DFT results

EAM (force field) predicts that the (100) face of h-Al2Ti (thickness t = 5.9 Å) has a γ_surf of 1.02 J m⁻².
PET-OMat-S (machine-learned potential) gives rhombohedral LAO an average volume per atom of 11.1 A^3/atom. In the lab, LaAlO3 (R-3c) shows a volume of 10.85 Å³/atom (diffraction).